Formula; Symmetry; Theory; Remark; Volume [Å³/atom]; experimental value
K3SmAs2S8; C2/c; AM05; -; 28.9; volume 27.49 Å³/atom (220 K, diffraction)
V2GeC; P63/mmc, no. 194; rev-vdW-DF2; -; 11.8; -
CaTi2O4-type MgCr2O4; -; RPBE; -; 9.8; MgCr2O4 (Fd-3m): volume 10.33 Å³/atom (diffraction)
ErCl3 (erbium chloride); C2/m, no. 12; AM05; it relaxed far from the starting structure; 49.3; -